Computed values

Q: What does GGA-PBEsol give for tetragonal GeZrTi2O8 (I-4m2)?
A: The electron effective mass m* is 1.04 m0.

Q: What does GGA-PBEsol give for a sheet of GeSb2Se2Te2 (+0.75% biaxial strain in its plane) (remark: doubtful)?
A: The E_vac − E_CBM is 5.4 eV.

Experimentally, unstrained TiO2 (rutile, P42/mnm) has a highest zone-centre phonon of 826 cm⁻¹ (single crystal, B2g mode).
Task: estimate the rigid-ion Morse (force field) result for titanium dioxide-II (Pbcn) (-0.5% uniaxial strain along [001]) (remark: without LO-TO splitting).
Answer: highest phonon wavenumber at q = 0 (without LO–TO splitting) 854 cm-1

Task: estimate the PET-OMat-S+D3(BJ) (machine-learned potential) result for Cs2SnBrClI4 (I4mm) (-1.5% biaxial strain in the (001) plane).
Answer: E_strain 1.064 meV per atom and average in-plane stress (σxx + σyy)/2 (tensile > 0) -0.291 GPa

Q: What does GGA-PBE give for rhombohedral ordered Mg0.5Zn0.5O (R3m) (at 8 GPa)?
A: The hole effective mass (harmonic mean over directions) is 0.785 m0.

Q: What does GGA-PBE give for monoclinic CuScW2O8 (P2)?
A: The mean atomic volume is 12 Å³ per atom.

Q: What does HSE06@PBE give for a nanosheet of CaPb3I8 (+0.75% biaxial strain in its plane)?
A: The calculated min. direct gap is 3.789 eV.

Task: estimate the HSE06@PBE result for CdZn2SSe2 (Cm) (-1% uniaxial strain along [100]).
Answer: calculated min. direct gap 1.907 eV

Q: What does GGA-PBE give for rhombohedral ordered Mg0.5Zn0.5TiO3 (R3)?
A: The a is 5.109 Å, the unit-cell parameter c is 14.06 Å, the theoretical density is 4.411 g/cm^3, the average distance from each atom to its closest neighbor is 1.917 Å, the shortest Zn–neighbor distance in the first coordination shell is 2.044 Å and the longest Zn bond length in the first coordination shell is 2.265 Å.

Q: What does GGA-PBEsol give for orthorhombic CoFe (Amm2) (-1.2% biaxial strain in the (100) plane)?
A: The longest Co bond length in the first coordination shell is 2.426 Å and the εzz (z normal to the (100) plane) is 0.886 %.

Q: What does GGA-PBE give for BaSrV2O6 (P-6m2)?
A: The magnetic moment per atom is 0.0 μ_B/atom.

Task: estimate the GGA-PBE result for tetragonal SiWO5 (I4mm) (at 1.5 GPa).
Answer: volumetric strain -0.972 %

Q: What does r2SCAN meta-GGA give for tetragonal Hf2Rh (I4/mcm) (+1% biaxial strain in the (100) plane)?
A: The mean atomic volume is 19 Å³ per atom.

Q: What does PET-MAD-S 1.6 (machine-learned potential) give for rhombohedral Nb2CN (R-3m) (+1.6% uniaxial strain along [0001])?
A: The mean atomic volume is 11 Å³ per atom.

Q: What does GLLB-SC give for rhombohedral Cs2Al2SO3 (R-3m) (+1.5% biaxial strain in the (0001) plane)?
A: The hole effective mass (harmonic mean over directions) is 2.179 m0.

Q: What does r2SCAN meta-GGA give for cubic SrVO3 (Pm-3m) (at 12 GPa) (remark: doubtful)?
A: The largest single-site spin moment (m_max) is 0.948 μ_B.

Q: What does AM05 give for NbGeSb (P4/nmm) (+3% uniaxial strain along [110])?
A: The calculated bandgap is 0.0 eV.

Q: What does SevenNet-l3i5+D3(BJ) (machine-learned potential) give for Cs4SnPI3 (P-6m2)?
A: The lowest ω_opt(Γ) (< 0 if imaginary) is -38.71 cm-1.

Q: What does MACE-MPA-0 (machine-learned potential) give for trigonal Cd4Zn2SSe5 (P3m1)?
A: The bulk modulus is 46 GPa.

Q: What does GGA-PBE give for cubic Ru3Sb (Pm-3m)?
A: The electronic DOS in a window of about ±0.2 eV centered on the Fermi energy is 1.829 states/eV per atom, the Hill-averaged shear modulus GH is 65.64 GPa, the Hill Young's modulus EH is 179.4 GPa, the elastic stiffness constant C11 is 290.9 GPa, the elastic stiffness constant C12 is 191.7 GPa and the elastic stiffness constant C44 is 79.18 GPa.

Task: estimate the MACE-MPA-0 (machine-learned potential) result for orthorhombic ordered Hf0.75Ti0.25O2 (Cmmm).
Answer: E_form -3.5 eV/atom

Task: estimate the GGA-PBE result for trigonal ordered Cd0.5Hg0.5S0.5Se0.5 (P3m1).
Answer: theoretical density 6.194 g/cm^3, average distance from each atom to its closest neighbor 2.626 Å, a 4.314 Å, unit-cell parameter c 14.11 Å and average distance from the Hg site to its 4 nearest neighbors 2.639 Å

Q: What does r²SCANh give for ScGaO3 (P63/mmc) (+2% biaxial strain in the (0001) plane)?
A: The calculated min. direct gap is 4.535 eV.

Q: What does revPBE give for monoclinic ordered Sn0.5Ge0.5Se0.25Te0.75 (Cm) (-2% uniaxial strain along [001])?
A: The calculated min. direct gap is 0.434 eV.

Task: estimate the GGA-PBEsol result for orthorhombic ordered GaP0.25As0.75 (Amm2).
Answer: lowest ω_opt(Γ) (< 0 if imaginary) 60.21 cm-1

Q: What does PET-OMAD-S (machine-learned potential) give for monoclinic CuBiV2O7 (C2)?
A: The mean atomic volume is 13 Å³ per atom.

Q: What does GGA-PBEsol give for PbB2GeO6 (R-3) (-3% biaxial strain in the (0001) plane)?
A: The a is 4.662 Å, the unit-cell parameter c is 17.23 Å, the theoretical density is 6.105 g/cm^3, the average distance from each atom to its closest neighbor is 1.539 Å, the shortest B–neighbor distance in the first coordination shell is 1.373 Å and the longest B bond length in the first coordination shell is 1.373 Å.

Experimentally, unstrained GaN (2H, P63mc) has a static permittivity of 8.9.
Task: estimate the r²SCAN+D3(BJ)-ATM result for gallium nitride (+1.5% biaxial strain in the (0001) plane, other dimensions held).
Answer: εs 10

Q: What does GGA-PBE give for hexagonal TiMoN2 (P63/mmc)?
A: The mean atomic volume is 10 Å³ per atom.

Task: estimate the GGA-PBE result for sudburyite (palladium antimonide).
Answer: electronic DOS in a window of about ±0.2 eV centered on the Fermi energy 0.474 states/eV per atom and avg. Fermi velocity vF 7.701 10⁵ m/s

Task: estimate the PET-MAD-S 1.6 (machine-learned potential) result for GaB4N5 (R3m).
Answer: mean atomic volume 7 Å³ per atom

Experiment gives unstrained WMoS4 (alloy, P63/mmc) a band gap of 1.4 eV (photoluminescence at ambient conditions).
Q: What does GW (G0W0 from PBE) give for WMoS4 (P-6m2) (+2% biaxial strain in the (0001) plane, other dimensions held)?
A: The calculated bandgap is 1.1 eV.